DFT results

Formula & System & Functional & Near-Fermi-level density of states (DOS, window half-width ≈ 0.2 eV) [states/eV per atom] & Largest atomic spin magnetic moment [μ_B] & max. abs. orbital moment on a single atom [μ_B] & expt. \\
\hline
Heusler AlCo$_2$Nb & at 8 GPa & PBEsol+SOC & 0.442 & 0.964 & 0.033 & AlCo2Nb (Fm-3m) at ambient pressure: ordered moment = 0.67 μB (for Co) \\